{"compound": "cubic platinum silicide", "space_group": "#221", "measured": "PtSi (Pnma): formation enthalpy -120 kJ/mol, or -0.62 eV/atom (298.15 K)", "method": "SCAN", "remark": "doubtful: it includes the strain energy of another functional's geometry", "formation energy [eV per atom]": -0.27}
{"compound": "ScSbSe₂Te", "system": "nanosheet", "method": "HSEsol", "computed band gap [eV]": 1.56}
{"compound": "monoclinic K₂Sn₂Se₅", "space_group": "#15", "system": "under 3 GPa", "method": "DFT-LDA", "computed band gap [eV]": 0.61}
{"compound": "D019 Fe₃Sn", "system": "AFM, alternating (0001) planes", "method": "DFT (PBEsol)", "remark": "doubtful: it includes the strain energy of another functional's geometry", "energy relative to the ferromagnetic start [meV per Fe atom]": 158.5}
{"compound": "rhombohedral yttrium orthoaluminate", "space_group": "#155", "system": "under 6 GPa", "measured": "YAlO3 (P63/mmc) at ambient pressure: volume 12.34 Å³/atom (diffraction)", "method": "MACE-MPA-0 (machine-learned potential)", "volume [Å³ per atom]": 11.3}
{"compound": "orthorhombic AuLi₃Se₂", "space_group": "#67", "method": "PET-OMat-S (machine-learned potential)", "formation energy [eV per atom]": -0.81}
{"compound": "trigonal W₃SnSSe₇", "space_group": "#156", "system": "ε_biax = -2.4% in the (0001) plane", "method": "GFN1-xTB (tight binding)", "remark": "doubtful: it relaxed to a cell whose proportions differ from the given one's by over 8%", "density of states within about 0.4 eV of the Fermi level [states/eV per atom]": 0.203, "energy relative to the unstrained cell [meV/atom]": 5.188, "mean in-plane stress, positive in tension [GPa]": -0.882}
{"compound": "orthorhombic NaTa₃O₈", "space_group": "#59", "method": "DFT (PBEsol)", "lowest optical phonon at the zone centre (negative if imaginary) [cm⁻¹]": 51.68, "mean electronic relative permittivity": 3.901}
{"compound": "monoclinic Ba₂Sn₂N₃F₃", "space_group": "#8", "method": "r2SCAN meta-GGA", "remark": "doubtful", "density of states within about 0.2 eV of the Fermi level [states/eV per atom]": 0.219}
{"compound": "In3AlSb3As", "space_group": "R3m", "method": "PET-MAD-S 1.6 (machine-learned potential)", "elastic constant C44 [GPa]": 19.61, "Poisson's ratio (Hill average)": 0.299, "Vickers hardness (empirical estimate) [GPa]": 3.356, "longitudinal speed of sound in a polycrystal [km/s]": 3.822, "transverse speed of sound in a polycrystal [km/s]": 2.047, "elastic Debye temperature [K]": 214.9}
{"compound": "tetragonal TaNbN₂", "space_group": "#123", "method": "MACE-MPA-0 (machine-learned potential)", "lowest optical phonon at the zone centre (negative if imaginary) [cm⁻¹]": -208.9}
{"compound": "GaAlSb2", "space_group": "P3m1", "method": "DFT (PBEsol)", "remark": "doubtful: the gap is so narrow that the bands may be crossed or inverted", "computed band gap [eV]": 0.14}
{"compound": "trigonal chromium(II) bromide", "space_group": "#164", "measured": "CrBr2 (monoclinic, C2/m): formation enthalpy -302.1 kJ/mol (298 K)", "method": "DFT-LDA", "remark": "doubtful: it includes the strain energy of another functional's geometry", "formation energy [eV per atom]": -0.69}
{"compound": "hexagonal Hf₃Co₃GeSi₂", "space_group": "#174", "method": "DFT-LDA", "volume [Å³ per atom]": 13.9}
{"compound": "WHfSe2Te2", "space_group": "P-6m2", "method": "r2SCAN+D3(BJ)", "volume [Å³ per atom]": 24.8}
{"compound": "monoclinic Nb₄AsP₃", "space_group": "#5", "system": "-3% [010] uniaxial strain, lateral dimensions fixed", "method": "DFT (PBE)", "mean distance to the nearest neighbour [Å]": 2.523, "shortest distance from Nb to its first shell of neighbours [Å]": 2.503, "longest distance from Nb to its first shell of neighbours [Å]": 2.570}
{"compound": "B-alpha cesium tin iodide", "system": "uniaxial [001] strain of -2%", "method": "SevenNet-l3i5 (machine-learned potential)", "energy relative to the unstrained cell [meV/atom]": 2.017, "uniaxial stress, positive in tension [GPa]": -0.661}
{"compound": "monoclinic MoCrSb₄", "space_group": "#10", "system": "ε_biax = -1% in the (001) plane", "method": "DFT (PBEsol)", "lattice constant a [Å]": 6.013, "lattice constant b [Å]": 3.188, "lattice constant c [Å]": 6.949, "density [g/cm³]": 7.917, "mean distance to the nearest neighbour [Å]": 2.674, "shortest distance from Cr to its first shell of neighbours [Å]": 2.663}
{"compound": "monoclinic SnCrO₅", "space_group": "#6", "method": "PET-OMAD-S (machine-learned potential)", "remark": "without LO-TO splitting", "highest zone-center phonon frequency [cm⁻¹]": 956}
{"compound": "tetragonal yttrium niobate", "space_group": "#109", "method": "PET-OMat-S (machine-learned potential)", "lowest optical phonon at the zone centre (negative if imaginary) [cm⁻¹]": -89.27}
{"compound": "tetragonal CsCo₂As₂", "space_group": "#139", "method": "DFT (PBEsol)", "volume [Å³ per atom]": 20.8}
{"compound": "GaSn2", "space_group": "Fm-3m", "method": "DFT (PBEsol)", "elastic constant C11 [GPa]": 57.12, "elastic constant C12 [GPa]": 46.28, "elastic constant C44 [GPa]": -5.46}
{"compound": "AgScPBr", "space_group": "R3m", "method": "MACE-MPA-0 (machine-learned potential)", "elastic constant C11 [GPa]": 80.35, "elastic constant C12 [GPa]": 22.67, "elastic constant C13 [GPa]": -3.10, "elastic constant C33 [GPa]": 15.89, "elastic constant C44 [GPa]": -2.82}
{"compound": "trigonal Pb₂Bi₂Se₅", "space_group": "#164", "system": "ε_biax = -1% in the (0001) plane", "method": "rev-vdW-DF2", "volume [Å³ per atom]": 28.8}